| Compound | Symmetry | System | Theory | Remark | Result | expt. |
|---|---|---|---|---|---|---|
| Zr-Rh-Pd-Ag compound ZrRhPdAg | Pmmm | - | DFT-r2SCAN | - | mass density 10.43 g/cm3; ⟨d$_{NN}$⟩ 2.754 Å; a-axis lattice constant 3.722 Å; lattice parameter b 4.059 Å; cell parameter along the c axis 4.306 Å; average distance from the Ag site to its 12 nearest neighbors 2.853 Å | - |
| Y$_{6}$SnSiC$_{2}$ | Fm$\bar{3}$m | - | MACE-MPA-0 (machine-learned potential) | - | formation enthalpy -0.59 eV/atom | - |
| Al3PAs2 | Imm2 | +1.5% biaxial strain in the (001) plane | DFT-r2SCAN | - | a-axis lattice constant 4.026 Å; lattice parameter b 12.07 Å; cell parameter along the c axis 5.522 Å; mass density 3.239 g/cm3; ⟨d$_{NN}$⟩ 2.413 Å; shortest P–neighbor distance in the first coordination shell 2.385 Å | - |
| Sn$_{2}$SeTe | Pmmn | keeping the Pb$_{2}$SeTe lattice | DFT-r2SCAN | - | ⟨d$_{NN}$⟩ 2.963 Å; average distance from the Sn site to its 6 nearest neighbors 3.187 Å | - |
| Ag-Pd-Sn compound Ag$_{2}$PdSn | P4/mmm | - | DFT-PBEsol | - | bulk modulus 126 GPa | - |
| Ca4AsP11 | P1 | +1% biaxial strain in the (100) plane | GW (G₀W₀@PBE) | - | calculated minimum direct energy gap 1.954 eV | - |
| Nb-Au compound Nb$_{3}$Au$_{2}$ | I4/mmm | uniaxial strain ∥ [100]: +3% | DFT-r2SCAN | - | cell parameter along the c axis 15.19 Å; mass density 12.54 g/cm3; ⟨d$_{NN}$⟩ 2.853 Å; shortest Au–neighbor distance in the first coordination shell 2.850 Å; maximum first-shell bond length around gold 3.504 Å; mean strain normal to the load axis -1.116 % | unstrained Nb3Au2 (I4/mmm): a = 3.38, c = 15.18 Å (diffraction) |
| strontium iron niobium oxide Sr$_{3}$FeNb$_{2}$O$_{9}$ | P$\bar{3}$m1 | - | vdW-DF | doubtful: it includes the strain energy of another functional's geometry | formation enthalpy -3.04 eV/atom | - |
| cadmium zinc oxide Cd$_{3}$ZnO$_{4}$ | P$\bar{4}$3m | +1% equibiaxial strain in (110), other strain components zero | MACE-MPA-0+D3(BJ) (machine-learned potential) | - | frequency of the lowest Γ-point optical mode (negative values denote imaginary frequencies) 72.05 cm-1 | - |
| Cd$_{4}$AsP$_{7}$ | P2 | - | DFT-r2SCAN | - | effective mass of electrons 0.30 m0 | - |
| Ni-Cu-Sn compound Ni$_{2}$CuSn | I$\bar{4}$m2 | - | r2SCAN+rVV10 | - | calculated electronic band gap 0.00 eV | - |
| magnesium lanthanum mercury phosphide Mg$_{2}$LaHgP$_{3}$ | P6$_{3}$/mmc | +2.4% axial strain along [11$\bar{2}$0] at fixed cross-section | DFT-PBEsol | - | E(ε) − E(0) 4.863 meV/atom; σ (uniaxial, tension positive) 2.880 GPa | - |
| Ba$_{2}$NF | R$\bar{3}$m | (0001) in-plane biaxial strain of +2.4% | optB88-vdW | - | V/N 23.3 Å³ per atom | - |
| InGa$_{2}$AlN$_{2}$As$_{2}$ | Cm | - | r2SCAN+SOC | - | formation enthalpy -0.39 eV/atom | - |
| potassium copper phosphide KCu$_{4}$P$_{3}$ | R$\bar{3}$m | - | SCAN+rVV10 | - | formation enthalpy -0.15 eV/atom | - |
| strontium calcium magnesium oxide Sr$_{2}$CaMgO$_{4}$ | Cmmm | - | rigid-ion Morse (force field) | - | Debye temperature from elastic constants 442.1 K | - |
| Y-Sc-Cu compound YScCu | P4/nmm | - | optB88-vdW | - | formation enthalpy -0.21 eV/atom | - |
| Al$_{4}$As$_{3}$Sb | P3m1 | keeping the Ga$_{4}$As$_{3}$Sb lattice | SG4 | - | calculated minimum direct energy gap 0.517 eV | - |
| W$_{2}$CSi | Pmm2 | - | WC | - | V/N 13.0 Å³ per atom | - |
| PbTi2SnO6 | Amm2 | +3.6% biaxial strain in the (001) plane | DFT (LDA) | - | E(ε) − E(0) 17.19 meV/atom; average in-plane stress (tensile positive) 7.018 GPa | - |
| BaPbSe2 | P63/mmc | - | SCAN | - | harmonic average of the effective mass of holes over crystal directions 0.570 m0 | - |
| Pd-Au-Zn compound PdAuZn | I4mm | (001) in-plane biaxial strain of +1.5% | r2SCAN+SOC | - | V/N 15.1 Å³ per atom | - |
| Cs$_{2}$TeCl$_{2}$Br$_{4}$ | I4/mmm | - | DFT-PBEsol | - | bulk modulus 11 GPa | - |
| lanthanum yttrium copper oxide LaY$_{2}$Cu$_{3}$O$_{6}$ | C2/m | - | DFT-PBEsol | - | V/N 15.9 Å³ per atom | - |